Computed values

Formula	Symmetry	System	Theory	Remark	Mean atomic volume [Å³/atom]	measured
Sn3Co2	#164	-	OFR2	-	17.3	-
VRh8	I4/mmm	at 3 GPa	GFN1-xTB (tight binding)	-	13.2	-
AlZn2Nb	#123	-	optB88-vdW	-	15.2	-
Nb6FeAl2	P-62m	-	PET-OMat-S (machine-learned potential)	-	17.1	-
NaAlSTe	I212121	-	DFT-PBEsol	-	26.7	-
NbNi3Ge2	P63/mmc	-	MACE-MPA-0 (machine-learned potential)	-	13.1	-
ZrCo3	Pm-3m	-	EAM (force field)	-	13.4	-
V6ZrHfN8	#69	-	DFT-PBEsol	-	9.4	-
C10H8I2N2Pd	#15	-	rVV10	-	12.7	volume 13.17 Å³/atom (293 K, diffraction)
MnAlB	C2/m	+2.4% biaxial strain in the (001) plane	hybrid DFT (HSE06)	-	10.4	-
SrSe2	#58	-	DFT-PBEsol	-	32.4	-
Sn5Si2C7	#160	-	rev-vdW-DF2	-	14.5	-
Cd2OTe	#122	+0.75% biaxial strain in the (100) plane	DFT-PBEsol	-	23.5	-
Hf3Si	#82	-	DFT-PBEsol	-	19.3	-
Ga3InP4	#156	-	rev-vdW-DF2	-	21.9	-
InN	-	-	DFT (r2SCAN)	-	15.6	volume 15.39 Å³/atom (diffraction)
Ni3Rh3IrMo	#115	-	DFT (r2SCAN)	-	12.8	-
GeN	#58	-	MACE-MPA-0 (machine-learned potential)	-	15.5	-
La3Zn4Si2	P-62m	-	hybrid DFT (HSE06)	-	22.2	-
CoRb2F4	#139	spins alternating (110) planes	DFT-PBEsol	-	16.5	-
Cu3Zn4	#139	-	hybrid DFT (HSE06)	doubtful: it relaxed to a cell whose proportions differ from the given one's by over 8%	13.4	-
Co3CuNi2	P3m1	-	MACE-MPA-0 (machine-learned potential)	-	11.1	-
CuAg9	#12	at 16 GPa	PET-OMat-S (machine-learned potential)	-	15.3	-
SnPd2SbBi2	Cm	-	BEEF-vdW	-	26.1	-
Zr2IClBr4	#8	Cm order with 33% unlike pairs	r2SCAN+D3(BJ)	-	32.2	-
CdAg2SiS3Te	#6	-	hybrid DFT (HSE06)	-	24.7	-
Sn3GePb10	#160	-	PET-MAD-S 1.6 (machine-learned potential)	-	38.7	-
Nb6Cr5Ni	Immm	-1.2% uniaxial strain along [001]	hybrid DFT (HSE06)	-	14.4	-
GaIn5As3Sb3	#25	-	DFT (r2SCAN)	-	30.8	-
SrCaMg2Cu4	P4/mmm	-1% uniaxial strain along [100]	PET-OMAD-S (machine-learned potential)	-	19.1	-
Nb5Cr4	I4/mmm	-	SevenNet-0 (machine-learned potential)	-	15.5	-
SnInLa4Ge4	#83	-	DFT-PBEsol	-	25.4	-